Calculated properties

Compound & Space group & Case & Method & Volume [Å³ per atom] & experimental value \\
\hline
Na2YScSeS3 & Pm, No. 6 & - & AM05 & 22 & - \\
IrGe & P6_3/mmc, No. 194 & - & MS1 & 16 & IrGe (Pnma): volume 15.37 Å³/atom (diffraction) \\
Al3As2Sb & Cmc2_1, No. 36 & - & r2SCAN meta-GGA & 25 & - \\
Mg2H2O3 & P-3m1, No. 164 & ε_[11-20] = -2%, uniaxial & HSE06+D3 & 8 & - \\
FrLaS2 & P6_3/mmc, No. 194 & - & DFT (PBEsol) & 32 & - \\
CaMg2S3 & C2/m, No. 12 & - & GAM & 20 & - \\
BaYAgS3 & Cmcm & - & r2SCAN meta-GGA & 24 & - \\
Pb5S3Se2 & R-3m, No. 166 & - & SevenNet-l3i5 (machine-learned potential) & 28 & - \\
Cs2Rb2AuI2Br & Cmmm & - & WC & 46 & - \\
CoIn2 & P4/mmm, No. 123 & - & r2SCAN+rVV10 & 19 & CoIn2 (Fddd): volume 18.46 Å³/atom (diffraction) \\
SiSn & R-3m & - & DFT-LDA & 26 & - \\
AgAlSiSe4 & I-4, No. 82 & - & AM05 & 24 & - \\